At the MACE-MPA-0 (machine-learned potential) level, LiCo2Sn (Fm-3m) shows a ΔEf of 0.0 eV/atom. At the MACE-MPA-0 (machine-learned potential) level, MgSc2HfO6 (P-3m1) (remark: doubtful: it relaxed to a cell whose proportions differ from the given one's by over 8%) shows a ΔEf of -3.3 eV/atom. According to PET-MAD-S 1.6 (machine-learned potential), SnS (P63/mmc) has a ΔEf of -0.4 eV/atom. Experimentally, SnS (Pnma) has a formation enthalpy of -100 kJ/mol (298 K). According to r2SCAN, W2Cr5N7 (P-6m2) has a ΔEf of -0.4 eV/atom. According to LDA, ZrTiGe2S8 (Immm) (remark: doubtful: it includes the strain energy of another functional's geometry) has a ΔEf of -0.8 eV/atom. According to PBE, ordered LiCl0.5Br0.5 (Amm2) has a ΔEf of -1.7 eV/atom. At the WC level, AlBP2 (P3m1) shows a ΔEf of -0.2 eV/atom. At the PET-OMat-S (machine-learned potential) level, CuCa2GaSe4 (I-42m) shows a ΔEf of -1.0 eV/atom. According to r2SCAN+rVV10, NaLaBiI (P4/mmm) (remark: doubtful: it includes the strain energy of another functional's geometry) has a ΔEf of -1.3 eV/atom. At the r2SCAN level, Ru2CoPtAl4 (P4/mmm) shows a ΔEf of -0.8 eV/atom. According to MACE-MPA-0 (machine-learned potential), ZrTi2N3 (Immm) has a ΔEf of -1.7 eV/atom. According to MACE-MPA-0 (machine-learned potential), ordered CoGe0.25Si0.75 (R3) has a ΔEf of -0.5 eV/atom. At the rev-vdW-DF2 level, MgAl2H8 (P-3m1) shows a ΔEf of -0.1 eV/atom. Experimentally, it has a formation enthalpy of -70.6 kJ/mol, or -0.06652 eV/atom (powder, 298.15 K, calorimetry). According to r2SCAN, ordered Ti0.5Zr0.5O2 (I4_1/a) (remark: doubtful: it includes the strain energy of another functional's geometry) has a ΔEf of -3.6 eV/atom. Measurements on ZrTiO4 (orthorhombic alpha-PbO2 type, disordered, Pbcn) find a formation enthalpy of -2015 kJ/mol, or -3.481 eV/atom (powder, 298 K, oxide-melt solution calorimetry with tabulated oxide enthalpies). At the LDA level, ordered Ge0.25Sn0.75 (P2/m) shows a ΔEf of 0.0 eV/atom. At the LDA level, AlBN2 (P-6m2) shows a ΔEf of -0.8 eV/atom. At the r2SCAN level, GeTiO4 (P6_3mc) shows a ΔEf of -2.5 eV/atom. At the SevenNet-l3i5 (machine-learned potential) level, SnZn2O3 (Imm2) shows a ΔEf of -1.2 eV/atom. According to PBE, Sb4GaVO10 (Cm) has a ΔEf of -1.6 eV/atom. According to r2SCAN, TiSiO4 (I4_1md) (remark: doubtful: it includes the strain energy of another functional's geometry) has a ΔEf of -3.0 eV/atom. At the r2SCAN level, MoSi3C4 (P3m1) shows a ΔEf of 0.0 eV/atom. According to PET-OMat-S (machine-learned potential), ZnTaN2 (P-6m2) has a ΔEf of -0.5 eV/atom. At the MACE-MPA-0 (machine-learned potential) level, CsLi6BiO6 (R-3m) shows a ΔEf of -1.8 eV/atom. At the PBEsol level, Hf2ZrMoN4 (P-6m2) (P-6m2 order with 0% unlike pairs) shows a ΔEf of -1.3 eV/atom. At the LDA level, Fe2PtNi (Pmmm) shows a ΔEf of -0.1 eV/atom. At the LDA level, SnSi2O6 (C222) shows a ΔEf of -2.6 eV/atom. At the MACE-MPA-0 (machine-learned potential) level, HfZrCN (R3m) shows a ΔEf of -1.4 eV/atom. At the LDA level, ordered CoP0.5Sb0.5 (P-6m2) shows a ΔEf of -0.2 eV/atom. According to r2SCAN, NiRh2 (Immm) (remark: doubtful: it includes the strain energy of another functional's geometry) has a ΔEf of 0.0 eV/atom. According to PBE, In2Ga2N3F3 (R3) (remark: doubtful: it includes the strain energy of another functional's geometry) has a ΔEf of -1.1 eV/atom. At the PBEsol level, MgSnS3 (P1) (remark: doubtful: it relaxed to a cell whose proportions differ from the given one's by over 8%) shows a ΔEf of -0.7 eV/atom. According to rVV10, B1 InSe has a ΔEf of -0.5 eV/atom. Measurements on InSe (phase not stated) find a formation enthalpy of -118 kJ/mol (298.15 K).